{"compound": "AlB2-type NbB₂", "system": "+0.5% strain applied along the [0001] axis", "method": "DFT-r2SCAN", "lowest Γ-point phonon frequency excluding acoustic modes (imaginary reported as negative) [1/cm]": 422.5, "phonon resistivity ρph perpendicular to c at room temperature [uOhm cm]": 9.969, "phonon-limited resistivity along the c axis at room temperature [uOhm cm]": 10.14, "electron-phonon coupling parameter": 0.811, "300 K electron mean free path [nm]": 6.497, "lab value": "unstrained NbB2 (C32, hexagonal, P6/mmm): resistivity 12 μΩ cm; unstrained NbB2 (P6/mmm): resistivity 12 μΩ cm (295 K, handbook value), electron–phonon coupling constant 0.36 (polycrystal, by McMillan's formula, McMillan formula from calorimetric Tc and Debye temperature)"}
{"compound": "defect chalcopyrite HgAl₂Se₄", "method": "DFT-PBEsol", "lowest Γ-point phonon frequency excluding acoustic modes (imaginary reported as negative) [1/cm]": 50.05, "average κL at room temperature [W m-1 K-1]": 2.270, "in-plane (⊥ c) lattice thermal conductivity at room temperature [W m-1 K-1]": 2.312, "c-axis lattice thermal conductivity at room temperature [W m-1 K-1]": 2.185, "mean κ_lat of the monoisotopic crystal at room temperature [W m-1 K-1]": 2.290}
{"compound": "BN", "space_group": "Fmm2", "system": "(010) in-plane biaxial strain of -1%", "method": "GW (G0W0 from PBEsol)", "theoretical lowest direct band-gap energy E_dir [eV]": 6.353, "lab value": "BN (hexagonal (layered), P63/mmc): smallest direct gap 6.42 eV (film, 300 K, photocurrent excitation spectroscopy)"}
{"compound": "rocksalt SrTe", "method": "DFT-PBEsol", "bulk modulus B0 [GPa]": 36, "lab value": "bulk modulus 40 GPa"}
{"compound": "Cs₃Sb", "space_group": "P6₃/mmc", "method": "DFT (LDA)", "V/N [Å³/atom]": 49.3}
{"compound": "dolomite CaMgC2O6", "space_group": "R-3", "system": "at 9 GPa", "method": "DFT-PBEsol", "remark": "doubtful", "directionally averaged hole effective mass (harmonic mean) [m_0]": 3.861}
{"compound": "B1 ZnO", "method": "DFT-PBEsol", "energy difference ΔE with respect to the wurtzite phase [meV per atom]": 110.2}
{"compound": "C", "space_group": "R-3m", "system": "-3% biaxial strain in the (0001) plane", "method": "GFN1-xTB (tight binding)", "V/N [Å³/atom]": 8.1, "lab value": "unstrained C (Fd-3m): volume 5.67 Å³/atom (313 K, diffraction)"}
{"compound": "Mg₃ZnO₄", "space_group": "P4/mmm", "system": "(001) in-plane biaxial strain of -0.8%", "method": "PW91", "V/N [Å³/atom]": 9.8}
{"compound": "TiCoCu₂", "space_group": "P4mm", "method": "DFT (LDA)", "remark": "doubtful: it includes the strain energy of another functional's geometry", "formation enthalpy [eV atom⁻¹]": -0.13}
{"compound": "KF", "space_group": "Fm-3m", "method": "DFT (LDA)", "V/N [Å³/atom]": 17.2, "lab value": "volume 19.11 Å³/atom (diffraction)"}
{"compound": "Li₂MgTl", "space_group": "Fm3̄m", "method": "DFT (LDA)", "C44 [GPa]": 43.38, "Poisson's ratio νH in the Hill approximation": 0.236}
{"compound": "δ-Al3Ni2", "space_group": "P-3m1", "method": "DFT-PBEsol", "C33 [GPa]": 298.8, "C44 [GPa]": 95.21, "Poisson's ratio νH in the Hill approximation": 0.234, "longitudinal sound velocity vl (polycrystalline) [km s⁻¹]": 7.374, "aggregate shear-wave velocity VS [km s⁻¹]": 4.346, "Debye temperature from elastic wave velocities [K]": 602.3}
{"compound": "YNi₂", "space_group": "Fd3̄m", "method": "DFT-PBE", "remark": "doubtful", "N(E) within ~0.2 eV of EF [states/eV per atom]": 0.543}
{"compound": "Hf₂TiCN₂", "space_group": "P3m1", "method": "DFT-PBEsol", "bulk modulus B0 [GPa]": 265}
{"compound": "alpha-Sn", "space_group": "Fd-3m", "system": "+4.5% biaxial strain in the (001) plane, other dimensions held", "method": "PET-OMAD-S (machine-learned potential)", "ΔE vs. the undeformed cell [meV per atom]": 34.02, "average in-plane normal stress (+ tensile, − compressive) [GPa]": 3.146}
{"compound": "half-Heusler TiPtGe", "system": "3 GPa", "method": "PET-OMAD-S (machine-learned potential)", "V/N [Å³/atom]": 16.9}
{"compound": "zinc-blende CdS", "space_group": "F-43m", "method": "HSE06@PBE", "theoretical Eg [eV]": 2.02, "lab value": "band gap 2.4 eV (sphalerite)"}
{"compound": "Sr₃Ca", "space_group": "Pm3̄m", "method": "DFT-PBEsol", "remark": "doubtful: the average over energy may be far from the value at the Fermi level itself, and can even change the other way", "N(E) within ~0.4 eV of EF [states/eV per atom]": 1.259}
{"compound": "MgZn₂Se₃", "space_group": "I4̄m2", "method": "HSE06@PBE", "theoretical lowest direct band-gap energy E_dir [eV]": 2.670}
{"compound": "Hg₂S", "space_group": "Pn3̄m", "method": "optB88-vdW", "V/N [Å³/atom]": 38.2}
{"compound": "Zr2CN", "space_group": "R-3m", "method": "DFT-PBEsol", "N(E) within ~0.2 eV of EF [states/eV per atom]": 0.254, "mean magnitude of the group velocity on the Fermi surface [10⁵ m/s]": 8.246, "Drude plasma energy ħω_p averaged over directions [eV]": 6.474, "ωp (basal plane) [eV]": 6.481, "c-axis Drude plasma frequency [eV]": 6.461, "direction-averaged ρλ [10⁻¹⁶ Ω m²]": 10.43}
{"compound": "ScInN₂", "space_group": "P4̄m2", "system": "-1.2% strain applied along the [001] axis", "method": "DFT-PBEsol", "remark": "without LO-TO splitting", "highest optical phonon frequency at Γ [1/cm]": 586}
{"compound": "rock-salt SrSe", "space_group": "Fm-3m", "system": "+3% biaxial strain in the (001) plane", "method": "optB88-vdW", "ΔE vs. the undeformed cell [meV per atom]": 17.67, "average in-plane normal stress (+ tensile, − compressive) [GPa]": 2.818}
{"compound": "zincblende ZnS", "system": "(001) in-plane biaxial strain of +3%", "method": "Stillinger-Weber (force field)", "ΔE vs. the undeformed cell [meV per atom]": 9.207, "average in-plane normal stress (+ tensile, − compressive) [GPa]": 2.623}
{"compound": "rocksalt TaC", "method": "rev-vdW-DF2", "N(E) within ~0.4 eV of EF [states/eV per atom]": 0.314, "Drude plasma energy ħω_p averaged over directions [eV]": 8.170, "direction-averaged ρλ [10⁻¹⁶ Ω m²]": 7.029, "lab value": "plasma energy 7.9 eV (fit to optical phase data)"}
{"compound": "K4ZnAs2", "space_group": "R-3m", "method": "TASK", "theoretical lowest direct band-gap energy E_dir [eV]": 2.728}
{"compound": "Ti₂AlN MAX phase", "system": "(0001) in-plane biaxial strain of -1.2%", "method": "WC", "N(E) within ~0.2 eV of EF [states/eV per atom]": 0.453, "ΔE vs. the undeformed cell [meV per atom]": 4.161, "average in-plane normal stress (+ tensile, − compressive) [GPa]": -4.263}
{"compound": "Al2AsSb", "space_group": "P-4m2", "system": "+1% biaxial strain in the (001) plane", "method": "PBEsol on HSE06 bands+SOC", "one-third of the trace of the electron mobility tensor at room temperature [cm²/(V s)]": 1404, "average in-plane electron mobility at room temperature (strain plane) [cm²/(V s)]": 1399, "μe,⊥(300 K) along the strain-plane normal [cm²/(V s)]": 1414}
{"compound": "Mg₃ZnSe₄", "space_group": "Cm", "method": "DFT-PBEsol", "formation enthalpy [eV atom⁻¹]": -1.07}
{"compound": "ZrNbC2", "space_group": "P-3m1", "method": "DFT-PBEsol", "C13 [GPa]": 112.1, "C33 [GPa]": 621.9, "C44 [GPa]": 95.66, "Drude plasma energy ħω_p averaged over directions [eV]": 4.729, "ωp (basal plane) [eV]": 4.585, "c-axis Drude plasma frequency [eV]": 5.004}
{"compound": "SiGe", "space_group": "P6̄m2", "system": "(0001) in-plane biaxial strain of +3.6%", "method": "DFT-r2SCAN", "lattice parameter along the a axis [Å]": 4.046, "lattice parameter c [Å]": 6.401, "D_calc [g/cc]": 3.686, "mean nearest-neighbour distance [Å]": 2.417, "minimum distance from Ge to its nearest neighbors [Å]": 2.461, "longest Ge–neighbour distance in the first coordination sphere [Å]": 2.481}